Calculated properties

Experimentally, La4Ti3O12 (R-3) has a band gap of 3.95 eV (powder, diffuse reflectance onset). With HSE06 hybrid DFT, we obtain for lanthanum titanium oxide (La$_{4}$Ti$_{3}$O$_{12}$) in R$\bar{3}$ a calculated minimum direct energy gap of 4.57 eV.
Calculations on Mg$_{5}$TeSe$_{3}$S in P1 with r2SCAN meta-GGA yield a magnetic moment per atom of 0.00 μB per atom.